DFT results

Task: estimate the EV93 result for CuFeSb2O6 (R3, No. 146) (remark: doubtful: a reported test of magnetic order or of stability may not show what is said of it).
Answer: largest local magnetic moment (spin contribution) 3.905 Bohr magnetons

Task: estimate the DFT (PBEsol) result for CuAu4Pd3(010) (C2/m, No. 12) (film thickness 8.0 Å).
Answer: electronic DOS in a window of about ±0.2 eV centered on the Fermi energy 0.599 states/eV per atom

Q: What does rev-vdW-DF2 give for the (110) surface of Ca4Mg (I4/m) (13.6 Å film) (remark: doubtful: it includes the strain energy of another functional's geometry)?
A: The specific surface energy is 0.57 J/m².

Task: estimate the HSE06 hybrid DFT result for NbTaO4 (I41, No. 80).
Answer: cell length a 9.695 Å and c 5.946 Å

Q: What does PBEsol+D3(BJ) give for the point defect S_Se^0 in Bi4SeS2 (R-3m, No. 166) (simulation box of 28 atoms)?
A: The electronic DOS in a window of about ±0.4 eV centered on the Fermi energy is 0.201 states/eV per atom.

Q: What does PBEsol+DMFT give for the (10-11) surface of Fe4Co3 (R-3m) (10.1 Å film)?
A: The highest long-lived on-site d-electron moment in the paramagnetic (PM) phase is 2.734 Bohr magnetons and the max. instantaneous d moment is 2.882 Bohr magnetons.

Q: What does DFT (PBEsol) give for a neutral La vacancy in KLaGeS4 (P21) (28-atom cell, from the pure elements)?
A: The formation energy E_f is 8.21 eV.

Task: estimate the r2SCAN meta-GGA result for PtCoWTi (Pmmm, No. 47).
Answer: electronic DOS in a window of about ±0.4 eV centered on the Fermi energy 0.820 states/eV per atom

Task: estimate the HSE06 hybrid DFT result for a (11-20) film of PdAgSn2 (about 10 Å thick, with Ga for the outermost Sn).
Answer: calculated band gap E_g 0.00 eV

Q: What does DFT-LDA give for the point defect V_I^0 (site 2 of 2) in TlScK2I6 (R3, No. 146) (simulation box of 30 atoms)?
A: The total magnetic moment per cell is 1 Bohr magnetons and the largest local magnetic moment (spin contribution) is 0.315 Bohr magnetons.

Task: estimate the DFT-LDA result for a neutral F vacancy (site 3 of 6) in AuSb2F12 (P-1) (30-atom cell, from the pure elements) (remark: doubtful: it includes the strain energy of another functional's geometry).
Answer: formation energy E_f 2.80 eV

Q: What does HISS give for K2SbBr5(100) (C2, No. 5) (film thickness 11.8 Å)?
A: The calculated E_g (direct) is 3.368 eV.

Task: estimate the PET-OMAD-S (machine-learned potential) result for KNaCuS2 (Cmc21).
Answer: bulk modulus K 36 GPa

Task: estimate the HSE06+D3 result for a 2D sheet of PdLi2Br6 (P-31m, No. 162) (thickness of 2 layers).
Answer: mean nearest-neighbor separation 2.515 Å, separation of the outermost nuclei along the surface normal 9.324 Å and mean layer spacing 6.439 Å

Q: What does PBEsol+DMFT give for Nb8B3C (C2/m, No. 12)?
A: The calculated band gap E_g is 0.00 eV.

Q: What does r2SCAN meta-GGA give for the point defect V_Al^0 (site 2 of 2) in AlGa2P3 (Pm, No. 6) (pure-element reservoirs, 24-atom supercell)?
A: The formation energy E_f is 5.19 eV.

Q: What does DFT (PBEsol) give for a (100)-oriented slab of In4Cu2Au (thickness ≈ 11 Å, indices referred to the ordered cell, Cd substituted for the outermost In)?
A: The electronic DOS in a window of about ±0.2 eV centered on the Fermi energy is 0.416 states/eV per atom.

Q: What does DFT-LDA give for Ga substituting for As in Sc4AsS4 (I4/m) (1 in 4)?
A: The electronic DOS in a window of about ±0.4 eV centered on the Fermi energy is 0.381 states/eV per atom.

Task: estimate the r2SCAN-L result for GaPt3Sr2Si4 (C222, No. 21).
Answer: electronic DOS in a window of about ±0.4 eV centered on the Fermi energy 0.371 states/eV per atom

Task: estimate the HSE06+D3(BJ) result for the point defect Te_Se^0 (site 1 of 3) in Pt3SSe3Te2 (Cm, No. 8) (simulation box of 27 atoms).
Answer: electronic DOS in a window of about ±0.4 eV centered on the Fermi energy 0.146 states/eV per atom

As measured, CuBS2 (I-42d) has an optical gap of 3.61 eV (at an unstated temperature, by diffuse reflectance, on a powder).
Q: What does r2SCAN+D3(BJ) give for the point defect Zn_Cu in chalcopyrite CuBS2 (1 out of 10)?
A: The calculated width of the largest electronic gap close to E_F is 1.813 eV and the calculated E_gap (HOMO-LUMO) is 0.000 eV.

Task: estimate the MS-B86bl result for PtMnGe (P-6m2, No. 187) (remark: doubtful: it includes the strain energy of another functional's geometry).
Answer: ΔE_f -0.46 eV atom⁻¹

Q: What does r2SCAN meta-GGA give for Hg substituting for Ag in RbAg2PS2Se2 (C2) (1 in 8) (remark: doubtful)?
A: The ΔE_sub is 0.84 eV.

Task: estimate the r2SCAN meta-GGA result for AgAuHf (P4/mmm, No. 123).
Answer: cell length a 3.539 Å, c 8.785 Å, calculated density 14.59 g/cm³, mean nearest-neighbor separation 2.887 Å and minimum nearest-neighbour distance 2.878 Å